Calculated properties

Crystal, Symmetry, Case, Functional, Volume [Å³ per atom], lab value
FeSnAl, I4mm, -, PET-OMat-S (machine-learned potential), 16.0, -
GaSiTe3, C2/m, -, rev-vdW-DF2, 29.4, -
CrPd5Te, P4/mmm, at 16 GPa, DFT (PBEsol), 15.1, -
cubic perovskite potassium nickel trifluoride, -, -, DFT (r2SCAN), 12.7, -
UCuSn, P63/mmc, -, CHGNet 0.3.0 (machine-learned potential), 19.9, -
Ti3V3C4, P3m1, -, PET-OMat-S (machine-learned potential), 11.5, -
MnAgCuAl, F-43m, (001) plane strained biaxially by -2%, DFT (r2SCAN), 14.7, -
C4H6O2S2, P-1, external pressure of 1.5 GPa, r2SCAN+D3(BJ), 9.6, "C4H6O2S2 (P-1) at ambient pressure: volume 10.92 Å³/atom (153 K, diffraction)"
ordered Sn0.5Ge0.5Se0.5Te0.5, R3m, -, DFT-LDA, 25.9, -
Nb15Cr, Cmmm, -, DFT (PBEsol), 17.1, -
Hf2CSe, P63/mmc, -, PET-MAD-S 1.6 (machine-learned potential), 15.8, -
C5H5NO3S, P21/c, -, PET-OMat-S+D3(BJ) (machine-learned potential), 9.6, "volume 10.26 Å³/atom (298 K, diffraction)"
MoRu2Ni, P4/mmm, -, DFT (PBEsol), 13.0, -
Cr3Ir, Pm-3m, -, SevenNet-0 (machine-learned potential), 12.8, Cr3Ir (Pm-3n): volume 12.85 Å³/atom (diffraction)
Se7O6F30, R-3, -, r2SCAN+rVV10, 12.1, -
Sc3Y2Ga2N7, R3m, external pressure of 12 GPa, DFT (PBEsol), 10.9, -
B2 magnesium oxide, -, external pressure of 8 GPa, hybrid DFT (HSE06), 8.6, "MgO (Fm-3m) at ambient pressure: volume 9.33 Å³/atom (298 K, diffraction)"
PdPt2Al, P4/mmm, -, DFT (PBEsol), 14.4, -
A15 Cr3Ru, Pm-3n, -, DFT (PBEsol), 11.9, -
RhTeCl, C2/m, -, r2SCAN+D3(BJ), 23.2, -
CdAg3, Pm-3m, -, vdW-DF-cx, 17.6, -
Pd5Cu3, P63/mcm, -, DFT (PBEsol), 13.8, -
Ge2CuS3, P-3m1, -, DFT-LDA, 16.6, -
PdGa, Pm-3m, -, DFT (r2SCAN), 14.6, "PdGa (P213): volume 14.68 Å³/atom (295 K, diffraction)"
hafnium nitride, P-62m, (0001) plane strained biaxially by +3%, DFT (PBEsol), 13.1, unstrained HfN (Fm-3m): volume 11.53 Å³/atom (diffraction)
CuCdGaS3, Cm, -, hybrid DFT (HSE06), 21.0, -
Ta2Co3Ag2, R3m, -, MACE-MPA-0 (machine-learned potential), 15.2, -
HgAl8, I4/mmm, -, DFT (PBEsol), 16.9, -
Ba7AlBi2O2, I4/mmm, -, DFT (r2SCAN), 35.5, -
cubic lanthanum aluminate, -, (001) plane strained biaxially by +2%, DFT (PBEsol), 11.0, unstrained LaAlO3 (Pm-3m): volume 11.08 Å³/atom (diffraction)
Ta8Ru3Zn, P4/mmm, external pressure of 4 GPa, DFT (PBEsol), 16.0, -
ordered In0.5Al0.5Se0.25S0.75, C2/m, "ordering with C2/m symmetry, 60% of pairs unlike", MACE-MPA-0 (machine-learned potential), 28.1, -